1. MoNi$_4$ (space group I4/m, tetragonal): PET-OMAD-S (machine-learned potential) isotropic shear modulus μ (Hill approximation) 92.99 GPa, Young's modulus (Voigt–Reuss–Hill average) 245.9 GPa, elastic constant C$_{11}$ 327.1 GPa, elastic constant C$_{12}$ 168.2 GPa, elastic constant C$_{13}$ 193.1 GPa, elastic constant C$_{33}$ 309.1 GPa; vs experiment: Ni0.8Mo0.2 (alloy, Fm-3m): Young's modulus = 189 GPa (film, electrodeposited, 29 wt% Mo, about 6 nm grains, nanoindentation)
2. CsRbZn$_2$I$_6$ (space group Cm, monoclinic): DFT (PBEsol) (remark: doubtful: it relaxed to a cell whose proportions differ from the given one's by over 8%) formation energy from the elements -1.2 eV/atom
3. KLa2FeO6 (space group R-3): r2SCAN meta-GGA calculated energy band gap 1.3 eV
4. ZrIrSb (space group F-43m, cubic), on the lattice of ZrIrBi: rSCAN calculated energy band gap 1.6 eV; vs experiment: unstrained ZrIrSb (F-43m): optical gap = 1.9 eV (diffuse reflectance)
5. Cl4 In1 K2 Rb1 (space group P2/m), +1.5% biaxial strain parallel to (001): r2SCAN meta-GGA (remark: without LO-TO splitting) highest Γ-point phonon frequency 146 1/cm
6. GaAlBP$_3$ (space group Imm2, orthorhombic), on the lattice of GaAlBAs3: MACE-MPA-0 (machine-learned potential) lowest zone-centre optic mode frequency (negative when imaginary) 107.0 1/cm
7. ordered K$_{0.5}$Li$_{2.5}$Bi (space group P3m1, trigonal): SG4 elastic constant C$_{44}$ 6.62 GPa, ν$_{VRH}$ 0.224, v$_L$ (polycrystal) 2.918 km s⁻¹, transverse wave speed c$_T$ in a polycrystalline solid 1.740 km s⁻¹, Debye temperature Θ$_D$ from the average sound velocity 194.9 K
8. WZ InP, -0.8% uniaxial strain along [11-20]: HSE06 hybrid DFT lowest zone-centre optic mode frequency (negative when imaginary) 55.57 1/cm
9. Rb$_2$Ga$_2$SiGe (space group P-6m2, hexagonal), +2% biaxial strain in the (0001) plane: BEEF-vdW mean atomic volume 33 Å^3/atom
10. FeSi-type AuBe: DFT-LDA (remark: doubtful: the k-mesh, or the interpolation on it, may be too coarse) density of states N(E) averaged over approximately E$_F$ ± 0.2 eV 0.230 states/eV per atom
11. LaInTe$_2$ (space group R3m, rhombohedral): r2SCAN meta-GGA formation energy from the elements -1.2 eV/atom
12. TiMoGe$_2$Si$_2$ (space group Amm2, orthorhombic), +2% uniaxial strain along [001]: HSE06 hybrid DFT density of states N(E) averaged over approximately E$_F$ ± 0.2 eV 0.331 states/eV per atom, strain energy per atom 5.540 meV atom⁻¹, σ (uniaxial, tension positive) 6.101 GPa
13. ordered InP$_{0.6}$Sb$_{0.4}$ (space group I-4m2, tetragonal): r2SCAN meta-GGA lowest zone-centre optic mode frequency (negative when imaginary) 34.30 1/cm, lattice thermal conductivity (κ$_{xx}$ + κ$_{yy}$ + κ$_{zz}$)/3 at room temperature 10.24 W m⁻¹ K⁻¹, κ$_L$ (⊥ c, 300 K) 12.12 W m⁻¹ K⁻¹, isotopically pure lattice thermal conductivity κ$_{pure}$ at room temperature, averaged over x, y and z 10.28 W m⁻¹ K⁻¹
14. GaAlB$_2$Sb$_4$ (space group Amm2, orthorhombic): Hartree-Fock+SOC calculated energy band gap 5.1 eV
15. Ta$_2$NbAsB$_2$ (space group Amm2, orthorhombic): HSE06 hybrid DFT (remark: doubtful: this method may have relaxed the cell to another structure than the given one) lowest zone-centre optic mode frequency (negative when imaginary) 97.33 1/cm
16. CuHf2As3 (space group P-4m2), on the lattice of CuHf2Sb3: r2SCAN meta-GGA (remark: without LO-TO splitting) highest Γ-point phonon frequency 148 1/cm
17. Mg$_2$Pd$_3$As (space group R-3m, rhombohedral): DFT-LDA density of states N(E) averaged over approximately E$_F$ ± 0.2 eV 0.520 states/eV per atom
18. Cu3SbS4 (space group P-43m): SevenNet-l3i5 (machine-learned potential) bulk elastic modulus 68 GPa
19. LaZnSi (space group P-6m2, hexagonal), +3% biaxial strain in the (0001) plane: HSE06 hybrid DFT lowest zone-centre optic mode frequency (negative when imaginary) 109.2 1/cm
20. CoAgSn$_2$ (space group P-3m1, trigonal): HSE06 hybrid DFT calculated energy band gap 0.0 eV
21. LiCa$_2$NTe (space group P4/mmm, tetragonal): HSEsol calculated min. direct gap 1.301 eV
22. AgNaSn2Cl6 (space group R3): SCAN+rVV10 (remark: doubtful: it includes the strain energy of another functional's geometry) formation energy from the elements -1.2 eV/atom
23. GaAlBSb$_3$ (space group C222$_1$, orthorhombic): DFT-LDA calculated energy band gap 0.5 eV
24. IrRhZnGa (space group F-43m), -1.5% biaxial strain in the (110) plane: r2SCAN meta-GGA density of states N(E) averaged over approximately E$_F$ ± 0.2 eV 0.232 states/eV per atom, mean magnitude of the group velocity on the Fermi surface 9.567 10⁵ m/s, strain energy per atom 8.043 meV atom⁻¹, ⟨σ$_∥$⟩ (tension positive) -6.603 GPa
25. B3N2As (space group C222): rev-vdW-DF2 formation energy from the elements -0.2 eV/atom
26. ordered Sc$_{0.75}$In$_{0.25}$N (space group Pm-3m, cubic): HSE06 hybrid DFT calculated min. direct gap 1.793 eV
27. CaS$_3$ (space group Aea2, orthorhombic), -0.75% biaxial strain in the (001) plane: HSE06 hybrid DFT calculated min. direct gap 1.923 eV
28. HfTi2AlC4 (space group Pmmm), on the lattice of HfZr2AlC4: DFT (PBEsol) density of states N(E) averaged over approximately E$_F$ ± 0.2 eV 0.385 states/eV per atom
29. ordered Al$_{0.5}$Ga$_{0.5}$Se (space group Cm, monoclinic), on the lattice of AlGaTe2: HSE06+D3(BJ) calculated min. direct gap 1.815 eV
30. BaIn$_2$ (space group Fd-3m, cubic): LAK formation energy from the elements -0.6 eV/atom
31. VCr$_2$ (space group Fd-3m, cubic): WC lowest zone-centre optic mode frequency (negative when imaginary) 207.6 1/cm
32. B$_4$CO$_4$ (space group I-4, tetragonal): HSE06 hybrid DFT (remark: without LO-TO splitting) highest Γ-point phonon frequency 1193 1/cm